Calculated properties

Crystal, Space group, Case, measured, Method, Remark, Result
BaZnOS, Cmcm, -, "a = 3.962, b = 12.854, c = 6.117 Å (240 K, diffraction, on the paper's own axes)", vdW-DF3-opt2, -, lattice constant a 3.932 Å; lattice constant b 12.859 Å; lattice constant c 6.083 Å
marcasite-type RuSb₂, Pnnm, -, "Debye temperature 359 K (single crystal, calorimetric, specific heat)", SCAN, -, longitudinal speed of sound 5.22 km/s; transverse speed of sound 3.10 km/s; Debye temperature 364 K
Ni₃V₂O₈, Cmce, -, volume 10.70 Å³/atom (diffraction), r²SCAN+D3, -, volume 10.4 Å³/atom
β-UO₃, -, -, UO3 (Pm-3m): volume 17.82 Å³/atom (diffraction), PBE+D3, -, volume 15.5 Å³/atom
chalcopyrite ZnGeAs₂, -, -, formation enthalpy -73.2 kJ/mol, PBE+D3, -, formation energy -0.12 eV/atom
TlPbI₃, Cmcm, -, -, r²SCAN+rVV10, -, formation energy -0.73 eV/atom
xenotime HoPO₄, -, -, "a = 6.877, c = 6.018 Å (diffraction)", revPBE, -, lattice constant a 7.012 Å; lattice constant c 6.056 Å
trigonal Mg₃Sb₂, -, -, "a = 4.57, c = 7.23 Å (La2O3 type (D5_2))", B3LYP, -, lattice constant a 4.607 Å; lattice constant c 7.339 Å
URu₂Si₂, I4/mmm, -, -, HSE06+D3, -, net magnetic moment 0.52 μB/atom
Ta₂NiS₅, Cmcm, -, "a = 3.415, b = 12.146, c = 15.097 Å (orthorhombic, earlier experimental structure determination, on the paper's own axes)", rVV10, -, lattice constant a 3.456 Å; lattice constant b 12.169 Å; lattice constant c 15.313 Å
half-Heusler ZrCoSb, -, -, "Young's modulus 207 GPa (half-Heusler, polycrystal, spark plasma sintered, PEM)", rev-vdW-DF2, -, isotropic shear modulus 79.6 GPa; isotropic Young's modulus 201 GPa; isotropic Poisson's ratio 0.262; elastic constant C11 276 GPa; elastic constant C12 73.4 GPa; elastic constant C13 73.4 GPa
Ru₂Ge₃, P4̄c2, -, "a = 5.709 Å (tetragonal Ru2Si3 type, x-ray diffraction)", PBE+D3, -, lattice constant a 5.728 Å; lattice constant c 9.240 Å
iridarsenite (IrAs₂), -, -, -, r²SCAN, -, formation energy -0.56 eV/atom
Nb₂AlC MAX phase, P6₃/mmc, -, "bulk modulus 208 GPa (powder, synchrotron X-ray diffraction in diamond-anvil cell)", AM05, -, bulk modulus 187 GPa
D03-ordered Fe₃Al, -, -, "ordered moment 2.14 μB (D03, for Fe, the other Fe site, not Fe1)", r²SCAN+D4, -, spin moment of Fe 2.63 μB
orthorhombic perovskite ScAlO₃, -, -, "bulk modulus 232 GPa (orthorhombic perovskite, 298 K)", MS2, -, bulk modulus 226 GPa
Li₂PbGeS₄, I4̄2m, with r2SCAN cell and atomic positions, band gap 2.41 eV, "r²SCAN with independent particles and HSE06's gap, where absorption reaches 1 per μm", -, calculated optical gap 3.09 eV
beta-Ge3N4, P63/m, -, -, LAK, -, calculated least direct gap 2.61 eV
Sc5Sn3, P63/mcm, -, volume 22.85 Å³/atom (diffraction), optB88-vdW, -, volume 23.2 Å³/atom
Ba₆Ge₂₅, P4₁32, -, -, GGA-PBE, -, formation energy -0.30 eV/atom
spinel HgIn₂S₄, -, -, "band gap 2.0 eV (spinel, 300 K, direct, optical)", GGA-PBE, -, calculated band gap 0.31 eV
cotunnite-type PbBr₂, -, lattice parameters and atomic positions from r2SCAN+rVV10, "band gap 4.1 eV (8 K, two-photon excitation spectroscopy)", an optimally tuned hybrid with spin-orbit coupling, -, calculated band gap 4.05 eV
Cs₃Sb₂Br₉, P3̄m1, -, "a = 7.902, c = 9.712 Å (layered vacancy-ordered perovskite, 300 K, powder XRD)", GGA-PBEsol, -, lattice constant a 7.850 Å; lattice constant c 9.663 Å
CoTa₂O₆, P4₂/mnm, -, -, PBE+U, "of the electrons alone, at long wavelengths", refractive index 2.39; birefringence 0.0802